Computed values

## Mo1 Pd3 in I4/mmm, #139
PBEsol results
lowest zone-center optical phonon frequency (negative if imaginary): 145.8 cm^-1
phonon-limited in-plane resistivity ρab at 300 K: 11.50 micro-ohm cm
phonon-limited resistivity along the c axis at 300 K: 36.15 micro-ohm cm
electron-phonon coupling parameter: 0.294
average distance an electron travels between collisions at 300 K: 7.383 nm

## fluorite-type AuIn2
PBEsol results
intrinsic resistivity at 300 K: 8 micro-ohm cm
observed: resistivity = 6.3 μΩ cm (273 K)

## hexagonal ReB2 in P63/mmc
PBE results
electronic density of states near the Fermi level (within about 0.2 eV): 0.215 states/eV per atom

## BaMg2P2 in P-3m1
r2SCAN results
formation energy: -1.1 eV atom⁻¹

## InVNAs in R3m
PBEsol results
remark: doubtful
formation energy: -0.2 eV atom⁻¹

## Al1 As1 B1 N1 in R3m, #160, under biaxial strain of +2.4% in the (10-10) plane
r2SCAN results
average volume per atom: 13 Å³ per atom

## δ′-niobium mononitride in P63/mmc, #194, under biaxial strain of -2% in the (0001) plane
PBEsol results
lowest zone-center optical phonon frequency (negative if imaginary): 194.8 cm^-1
phonon-limited in-plane resistivity ρab at 300 K: 15.87 micro-ohm cm
phonon-limited resistivity along the c axis at 300 K: 13.01 micro-ohm cm
electron-phonon coupling parameter: 0.168
average distance an electron travels between collisions at 300 K: 17.08 nm
observed: unstrained NbN (Fm-3m): electron–phonon coupling constant = 0.906 (by McMillan's formula); unstrained NbN (fcc, Fm-3m): resistivity = 78 μΩ cm

## Ag1 Mo3 in P4/mmm, #123
r2SCAN results
average Fermi velocity: 3.565 10⁵ m/s
Voigt–Reuss–Hill shear modulus: 68.22 GPa
Hill-averaged Young's modulus: 182.1 GPa
elastic stiffness c11: 229.2 GPa
elastic stiffness c12: 161.1 GPa
elastic stiffness c13: 156.1 GPa

## rock-salt potassium bromide, 1.5 GPa
PBEsol results
remark: without LO-TO splitting
maximum zone-center phonon frequency (no LO-TO splitting): 134 cm^-1
observed: KBr (Fm-3m): highest zone-centre phonon = 115 cm⁻¹ (film, far-infrared transmission)

## B2 Ga1 N2 P1 in I-4m2, #119
r2SCAN results
hole eff. mass (directional harmonic avg.): 0.344 m_0
Voigt–Reuss–Hill shear modulus: 170.0 GPa
Hill-averaged Young's modulus: 403.9 GPa
elastic stiffness c11: 459.6 GPa
elastic stiffness c12: 33.86 GPa

## rock-salt scandium monoantimonide, 3 GPa
PET-OMAD-S (machine-learned potential) results
Voigt–Reuss–Hill shear modulus: 38.75 GPa
Hill-averaged Young's modulus: 100.6 GPa
elastic stiffness c11: 201.5 GPa
elastic stiffness c12: 23.82 GPa
elastic stiffness c44: 20.53 GPa
Poisson's ratio (Voigt–Reuss–Hill average): 0.298

## graphite (carbon) in P63/mmc, #194, under biaxial strain of +2.4% in the (0001) plane
optB88-vdW results
energy difference ΔE with respect to the unstrained lattice: 36.32 meV atom⁻¹
average in-plane normal stress (+ tensile, − compressive): 26.22 GPa

## BN (boron nitride) in F-43m, #216, under biaxial strain of -2% in the (001) plane
PBEsol results
bulk modulus: 432 GPa
observed: unstrained BN (cubic, F-43m): bulk modulus = 369 GPa

## Cu2 In1 Sn1 in P-6m2, #187
PBEsol results
lowest zone-center optical phonon frequency (negative if imaginary): 117.3 cm^-1
phonon-limited in-plane resistivity ρab at 300 K: 5.224 micro-ohm cm
phonon-limited resistivity along the c axis at 300 K: 8.057 micro-ohm cm
electron-phonon coupling parameter: 0.334
average distance an electron travels between collisions at 300 K: 16.45 nm

## calcite calcium carbonate in R-3c, #167, 10 GPa
r2SCAN results
unit-cell edge length a: 4.956 Å
c-axis length: 15.72 Å
density: 2.982 g/cm3
mean nearest-neighbor separation: 1.482 Å
shortest bond length from Ca to its first coordination sphere: 2.278 Å
maximum distance from Ca to its first-shell neighbors: 2.278 Å
observed: CaCO3 (R-3c) at ambient pressure: density = 2.7 g/cm³ (298 K); CaCO3 (calcite, R-3c) at ambient pressure: a = 4.99, c = 17.062 Å (powder, precipitated at 80 C, no additive, XRD)

## hexagonal trilithium antimonide in P63/mmc, #194
PET-OMAD-S (machine-learned potential) results
average volume per atom: 19 Å³ per atom
observed: volume = 19.88 Å³/atom (diffraction)

## cubic perovskite caesium calcium fluoride, 6 GPa
r2SCAN results
average volume per atom: 17 Å³ per atom

## γ-titanium monoaluminide in P4/mmm, #123
PBE results
average volume per atom: 16 Å³ per atom

## CaS in Fm-3m, on the lattice of SrS
r2SCAN results
CBM effective mass: 0.50 m_0

## C1 Hf1 N1 Zr1 in P4/mmm, #123
PBEsol results
lowest zone-center optical phonon frequency (negative if imaginary): 186.7 cm^-1
phonon-limited in-plane resistivity ρab at 300 K: 13.11 micro-ohm cm
phonon-limited resistivity along the c axis at 300 K: 11.36 micro-ohm cm
electron-phonon coupling parameter: 0.438
average distance an electron travels between collisions at 300 K: 9.617 nm

## B3 magnesium telluride
PBEsol results
hole eff. mass (directional harmonic avg.): 0.403 m_0

## ordered Mg0.75Hg0.25Se in P-43m, #215
GW (G0W0@PBE) results
computed energy gap: 2.4 eV

## 3C-carborundum in F-43m, #216, +3% strain applied along the [111] axis
LDA results
computed energy gap: 1.2 eV
observed: unstrained SiC (3C, F-43m): band gap = 2.36 eV (approximate)

## rhombohedral yttrium oxide fluoride in R-3m, #166, 2.5 GPa
PBE results
average volume per atom: 13 Å³ per atom
observed: YOF (R-3m) at ambient pressure: volume = 13.10 Å³/atom (diffraction)